Simulation summary

Within HSE06@PBE, Ag2PbGeS4 [Fmm2] is found to have a calculated band gap of 1.74 eV. Experiment gives Ag2PbGeS4 (Ama2) a band gap of 1.82 eV (absorption onset).
Mg3Zn2S5 [Immm] was studied in PBEsol, where its calculated band gap equals 1.25 eV.
Within r2SCAN, PbAl2ZrO6 (lead aluminum zirconium oxide) [P4/mmm] is found to have a calculated band gap of 2.25 eV.
Within GW (G₀W₀@PBE), Al4PAs3 [Pmm2] (+2% biaxial strain in the (001) plane) is found to have a calculated band gap of 1.82 eV.
Within PBEsol, O3-NaTiO2 is found to have a calculated band gap of 0.00 eV.
ordered AlP0.8As0.2 [I-4] was studied in SCAN, where its calculated band gap equals 1.88 eV.
Within HSE06@PBE, CuAu-ordered Ga0.5Al0.5N [P-4m2] (under +1.5% shear between [110] and [001]) is found to have a calculated band gap of 4.16 eV.
Within LDA, CdPbO2 (cadmium lead oxide) [P4/nmm] is found to have a calculated band gap of 1.17 eV.
Within HSEsol, ottemannite tin sesquisulfide ((010) in-plane biaxial strain of +2%) is found to have a calculated band gap of 1.22 eV. Experimentally, unstrained Sn2S3 (Pnma) has a band gap of 1.1 eV.
Within GFN1-xTB (tight binding), Mo4SSe7 [Pm] (+0.75% biaxial strain in the (001) plane) (remark: doubtful: it relaxed to a cell whose proportions differ from the given one's by over 8%) is found to have a calculated band gap of 0.85 eV.
ordered Hf0.25Ti0.75Si0.5Ge0.5 [Pm] (external pressure of 6 GPa) was studied in vdW-DF-cx, where its calculated band gap equals 0.00 eV.
Within HSE03, a two-dimensional (2D) nanosheet of ordered SnPtS2Te1.5Se0.5 (remark: doubtful: the step to a band edge, which was taken from another method's bands, may not hold here) is found to have a calculated band gap of 0.00 eV.
Within PBE0, sodium iron trifluoride [Cmcm] (collinear AFM, moments changing sign from one (110) plane to the next) is found to have a calculated band gap of 4.46 eV.
1T-platinum diselenide (uniaxial strain ∥ [0001]: +1%) was studied in LDA, where its calculated band gap equals 0.00 eV. In experiments on PtSe2 (1T, P-3m1), the band gap is 0.62 eV (film, bilayer, scanning tunneling spectroscopy).
MoWS2Se2 [P-6m2] was studied in PBE+D3(BJ), where its calculated band gap equals 0.83 eV. In experiments on MoWS2Se2 (alloy, P63/mmc), the optical gap is 1.74 eV (nanostructure, UV-Vis absorbance).
alpha-quartz silica [P3_221] was studied in HSEsol, where its calculated band gap equals 7.57 eV. When it is measured, the band gap is 9.0 eV (quartz, approximate).
PSe [P-3m1] (uniaxial strain ∥ [11-20]: +0.75%) was studied in LDA, where its calculated band gap equals 0.00 eV.
Within PBE, IrPtNi2Si4 (iridium platinum nickel silicide) [Pm] ((100) in-plane biaxial strain of -2%) is found to have a calculated band gap of 0.00 eV.
ordered Ga0.5Al0.5P0.375As0.625 [Pm] (uniaxially strained by +1.6% along [010], zero transverse strain) was studied in RPBE, where its calculated band gap equals 1.16 eV.
Cd3S2Te [P-3m1] was studied in LDA, where its calculated band gap equals 0.00 eV.
Within rev-vdW-DF2, intermetallic AuZn4Al5 [Cm] is found to have a calculated band gap of 0.00 eV.
Within HSE06, ordered Zr0.5Ti0.5S2 [P-4m2] is found to have a calculated band gap of 1.03 eV.
Within HSE06, tantalum dioxide [I4_1/amd] (with the lattice vectors of TiO2) is found to have a calculated band gap of 0.00 eV. When TaO2 (P42/mnm) is measured, the band gap is 0.3 eV (film, spectroscopic ellipsometry).
Within r2SCAN, ordered Ta0.5Nb0.5WO4 [Cmm2] ((010) in-plane biaxial strain of -1%) is found to have a calculated band gap of 0.00 eV.
ordered Ge0.25Sn0.75S [Cm] (external pressure of 2 GPa) was studied in rev-vdW-DF2, where its calculated band gap equals 0.23 eV. In experiments on Ge0.25Sn0.75S (Pnma), the band gap is 1.27 eV (nanostructure, diffuse reflectance).
Within PBE0, cobalt antimony sulfide [P2_13] (remark: doubtful: the step to a band edge, which was taken from another method's bands, may not hold here) is found to have a calculated band gap of 2.14 eV. Experiment gives CoSbS (Pbca) a band gap of 0.62 eV (single crystal, 10 K, absorption edge in optical conductivity).
MgSnO2 (magnesium tin oxide) [Imma] was studied in AM05, where its calculated band gap equals 1.81 eV.
Within GW (G₀W₀@PBE), SiGe [C2/m] (+1.5% biaxial strain in the (100) plane) is found to have a calculated band gap of 0.77 eV. Experiment gives Si0.5Ge0.5 (alloy, amorphous) an optical gap of 1.43 eV (film, hydrogenated a-Si,Ge:H, about 50 at.% Ge, magnetron sputtered, Tauc plot).
PtGe2 [Cmce] (on the lattice of NiGe2) was studied in PBEsol, where its calculated band gap equals 0.00 eV. As measured, unstrained PtGe2 (Pnnm) has a band gap of 0 eV (metallic, no gap).
TaMoSe4 (tantalum molybdenum selenide) [P-6m2] (+3% biaxial (0001) strain at constant perpendicular cell length) was studied in revPBE, where its calculated band gap equals 0.00 eV.
Al5GaSb6 [P31m] was studied in HSE06@PBE, where its calculated band gap equals 1.27 eV.
CuPt-ordered Ga0.5Al0.5As was studied in GW (G₀W₀@PBEsol), where its calculated band gap equals 1.70 eV.